{"formula": "Pt6Co5Si", "sg": "Cmmm", "xc": "DFT-r2SCAN", "volume [Å³ per atom]": 13.4}
{"formula": "VSiCSn", "sg": "Pmm2", "xc": "DFT-r2SCAN", "volume [Å³ per atom]": 18.1}
{"formula": "Hf2CAs", "sg": "P6_3/mmc", "xc": "vdW-DF-cx", "volume [Å³ per atom]": 15.6}
{"formula": "Pt", "sg": "R-3m", "experimental value": "Pt (Fm-3m): volume 15.08 Å³/atom (diffraction)", "xc": "DFT-HSE06", "volume [Å³ per atom]": 15.2}